Computed values

Compound	Symmetry	System	Theory	Remark	Result	observed
Zr2Fe2AsI	R3m	+3.6% shear strain between [1-100] and [0001]	PBE	-	avg. NN distance rNN 2.524 Å; d_min(As–first shell) 2.559 Å; maximum first-shell bond length around arsenic 2.941 Å	-
lithium scandium sulfide LiScS2	P3m1	+0.5% biaxial strain parallel to (0001)	CHGNet 0.3.0+D3(BJ) (machine-learned potential)	-	mean atomic volume 20.4 Å^3/atom	-
Pt-Ni compound Pt2Ni3	I4/mmm	-	LDA	-	magnetic moment 0.47 Bohr magnetons per atom	-
potassium bismuth hafnium oxide KBiHf2O6	Amm2	at a pressure of 8 GPa	GW (G0W0@PBE)	-	computed minimum direct energy gap 5.372 eV	-
Tl2FBr	P4/mmm	-	PBEsol	-	lattice constant a 4.391 Å; c-axis length 6.234 Å; ρ_calc 7.013 g/cc; avg. NN distance rNN 3.105 Å	-
Cu3SbTe4	Pm-3m	-	rSCAN	doubtful: it includes the strain energy of another functional's geometry	ΔEf 0.26 eV per atom	-
HfSSe	-	sheet, -1% biaxial strain in its plane	HSE06@PBE	-	conduction band minimum below the vacuum level 4.65 eV	-
CdPbSSe	R3m	+1% biaxial strain parallel to (10-10)	PBEsol	-	mean atomic volume 24.1 Å^3/atom	-
MnPtPdNi	Pmmm	-	vdW-DF-cx	-	DOS within ~0.2 eV of EF 0.943 states/eV per atom; mean carrier speed at the Fermi energy 3.168 10⁵ m/s; spin polarisation in the vicinity of the Fermi level 1.98 %; largest single-site spin moment (m_max) 3.476 μ_B	-
wurtzite boron nitride	-	-	PBE0@PBE	-	computed minimum direct energy gap 10.71 eV	BN (hexagonal (layered), P63/mmc): smallest direct gap 6.42 eV (film, 300 K, photocurrent excitation spectroscopy)
barium magnesium iron silicide Ba2MgFe4Si4	Cmcm	-	PBE	-	ΔEf -0.30 eV per atom	-
NbSe2 (niobium diselenide)	-	ultrathin sheet, uniaxial strain of +0.5% in the sheet plane, transverse to the shortest primitive vector	r²SCAN	-	computed VBM–CBM gap 0.00 eV	-
Zr2TiSSe5	Cm	at a pressure of 2 GPa	PBE+D3(BJ)	-	computed VBM–CBM gap 0.00 eV	-
CuPt-type In0.5Al0.5P	-	-3% biaxial strain parallel to (0001)	GFN1-xTB (tight binding)	-	mean atomic volume 22.9 Å^3/atom	-
HfO2	C2/m	+0.8% biaxial strain in the (100) plane	vdW-DF2	-	E_strained − E_unstrained 1.485 meV per atom; average of the two in-plane principal stresses (tension taken as positive) 1.930 GPa	-
hafnium tin telluride HfSnTe4	Imma	-	MACE-MPA-0 (machine-learned potential)	without LO-TO splitting	highest-frequency Γ mode without LO–TO splitting 144 cm^-1	-
Co6TiSiGe5	P6mm	-	r²SCAN	-	DOS within ~0.4 eV of EF 0.650 states/eV per atom; spin polarisation in the vicinity of the Fermi level -15.00 %; largest single-site spin moment (m_max) 1.061 μ_B	-
α-cesium lead chloride	-	+1.6% biaxial strain parallel to (001)	PBE	-	E_strained − E_unstrained 2.800 meV per atom; average of the two in-plane principal stresses (tension taken as positive) 0.798 GPa	-
Zr3Ta3C4	P3m1	-	optB88-vdW	-	computed VBM–CBM gap 0.00 eV	-
ordered Cs0.5Rb0.5F	P4/mmm	-	AM05	-	computed VBM–CBM gap 5.86 eV	-
CrGeAs	Pbca	-	PBE	-	magnetic moment 0.93 Bohr magnetons per atom	-
Nb-W-Co compound NbWCo6	P-6m2	-1.2% biaxial strain parallel to (0001)	PBEsol	-	DOS within ~0.2 eV of EF 0.960 states/eV per atom; E_strained − E_unstrained 6.486 meV per atom; average of the two in-plane principal stresses (tension taken as positive) -7.423 GPa	-
tin silicide SnSi2	I-4m2	-	r²SCAN	-	computed VBM–CBM gap 0.43 eV	-
Ga2SeS	-	sheet	PBE+D3(BJ)	doubtful	directionally averaged hole effective mass (harmonic mean) 3.306 m_e	-
rock salt zirconium nitride	Fm-3m	+3% biaxial strain parallel to (001)	LDA	-	mean atomic volume 12.1 Å^3/atom	unstrained ZrN (Fm-3m): volume 11.99 Å³/atom (diffraction)
rutile titanium dioxide	P42/mnm	-	HSE03	-	computed VBM–CBM gap 3.03 eV	band gap 2.9 eV (rutile, indirect)
lead zirconium tin oxide Pb2ZrSnO6	P4/mmm	-	PBEsol	-	computed VBM–CBM gap 2.18 eV	-
Mg3SSeTe	P3m1	+0.5% strain applied along the [11-20] axis	r2SCAN+rVV10	-	average electron effective mass 0.23 m_e	-
Al2SeS	P-6m2	-	PBE+D3(BJ)	-	ρ_calc 2.991 g/cc; avg. NN distance rNN 2.382 Å; lattice constant a 3.637 Å; average Al-site bond length (4 nearest neighbors) 2.428 Å	-
Li2CoSi2O6	C2/c	-	PBE+U	-	ΔEf -2.68 eV per atom	-
ordered Ge0.5Si0.5O2	P-3m1	-	HSE06	-	computed VBM–CBM gap 5.63 eV	-
titanium germanide TiGe	R-3m	-	LDA	-	mean atomic volume 15.3 Å^3/atom	-